First-principles data

Zr2Co3Al intermetallic in No. 194 was studied in r²SCAN, where its cell volume per atom equals 14.2 Å3/atom.
IrPTe in No. 198 was studied in PET-OMAD-S (machine-learned potential), where its cell volume per atom equals 18.3 Å3/atom.
Within GGA-PBEsol, Cs2KInF4 in Cm is found to have a cell volume per atom of 24.3 Å3/atom.
Within r2SCAN+rVV10+SOC, titanium monotelluride (TiTe) in No. 187 is found to have a cell volume per atom of 21.0 Å3/atom. When TiTe (P63/mmc) is measured, the volume is 20.34 Å³/atom (diffraction).
NbPtNi4 in F-43m was studied in GGA-PBEsol, where its cell volume per atom equals 12.0 Å3/atom.
Pt4Ni4Ga intermetallic in No. 139 was studied in PET-OMat-S (machine-learned potential), where its cell volume per atom equals 13.3 Å3/atom.
Within GGA-PBEsol, BaSr3Sb4H4 in No. 1 is found to have a cell volume per atom of 25.1 Å3/atom.
CaIn2Te2S2 in No. 5 was studied in r²SCAN, where its cell volume per atom equals 31.1 Å3/atom.
RbCuMnTe2 in F222 was studied in HSE, where its cell volume per atom equals 30.0 Å3/atom.
Within PET-OMat-S (machine-learned potential), FeZn3 in I4/mmm is found to have a cell volume per atom of 13.4 Å3/atom.
La4CuPdSn8 in Cm was studied in MACE-MPA-0 (machine-learned potential), where its cell volume per atom equals 27.2 Å3/atom.
Within LDA, MnPt5P in P4/mmm is found to have a cell volume per atom of 14.5 Å3/atom.
Within PET-OMat-S (machine-learned potential), CoNi2Pd4Sb (cobalt nickel palladium antimonide) in No. 123 is found to have a cell volume per atom of 14.3 Å3/atom.
Within PET-OMat-S+D3(BJ) (machine-learned potential), HgZnCd3STe4 in No. 1 is found to have a cell volume per atom of 31.2 Å3/atom.
Within HSE12s, Rh2NiAl3 intermetallic in No. 123 is found to have a cell volume per atom of 12.5 Å3/atom.
Within GFN1-xTB (tight binding), Ga2Al2BP5 in No. 8 is found to have a cell volume per atom of 19.8 Å3/atom.
Cs2AlH3F2 in Amm2 was studied in HSE, where its cell volume per atom equals 20.7 Å3/atom.
InGaBi2 intermetallic in No. 122 was studied in PET-MAD-S 1.6 (machine-learned potential), where its cell volume per atom equals 35.1 Å3/atom.
Within MACE-MPA-0 (machine-learned potential), Co7Ag intermetallic in No. 8 is found to have a cell volume per atom of 11.8 Å3/atom.
Cs2BaCd2Se4 (cesium barium cadmium selenide) in No. 12 was studied in HSE, where its cell volume per atom equals 36.1 Å3/atom.
Within PET-OMat-S (machine-learned potential), L12 Pt3Pb in Pm-3m is found to have a cell volume per atom of 17.6 Å3/atom. As measured, it has a volume of 16.71 Å³/atom (diffraction).
La2Cu4GeP3 in No. 115 was studied in GGA-PBEsol, where its cell volume per atom equals 16.4 Å3/atom.
Hf3Zr3Ga2O2 (hafnium zirconium gallium oxide) in No. 8 was studied in SOGGA, where its cell volume per atom equals 16.1 Å3/atom.
Within GGA-PBEsol, LaCoPdSb2 (lanthanum cobalt palladium antimonide) in No. 129 is found to have a cell volume per atom of 20.4 Å3/atom.
PbGe4O9 in P-6c2 was studied in r²SCAN, where its cell volume per atom equals 13.8 Å3/atom. Measurements on PbGe4O9 (C2) find a volume of 12.59 Å³/atom (diffraction).
Within r²SCAN, Na2ZrTeO6 in No. 148 is found to have a cell volume per atom of 12.0 Å3/atom.
Mg2Hg3S4Se in No. 119 was studied in r²SCAN, where its cell volume per atom equals 25.4 Å3/atom.
Ti5MoC6 (titanium molybdenum carbide) in No. 12 was studied in r²SCAN, where its cell volume per atom equals 10.1 Å3/atom.
Within PET-OMat-S (machine-learned potential), BaSr2Mg intermetallic in No. 99 is found to have a cell volume per atom of 48.6 Å3/atom.
Ca4Ru4B3C in No. 107 was studied in GGA-PBEsol, where its cell volume per atom equals 20.4 Å3/atom.
Mg6STeSe4 in No. 12 was studied in r²SCAN, where its cell volume per atom equals 20.9 Å3/atom.
Within GGA-PBEsol, La5Cu4Zn intermetallic in No. 123 is found to have a cell volume per atom of 23.5 Å3/atom.